Simulation summary

At the PET-OMAD-S (machine-learned potential) level, In2Al3P2As3 (Cm) shows a mean atomic volume of 24 Å³ per atom.
According to PBEsol, CaPbS6W2 (P4/mmm, No. 123) has a mean atomic volume of 21 Å³ per atom.
According to PBE+U, magnesium manganite (MgMn2O4) (Fddd, No. 70) has a mean atomic volume of 11 Å³ per atom. When MgMn2O4 (I41/amd) is measured, the volume is 10.88 Å³/atom (diffraction).
According to SevenNet-l3i5 (machine-learned potential), YAlO3 (I4/mcm) has a mean atomic volume of 10 Å³ per atom. Measurements on YAlO3 (P63/mmc) find a volume of 12.34 Å³/atom (diffraction).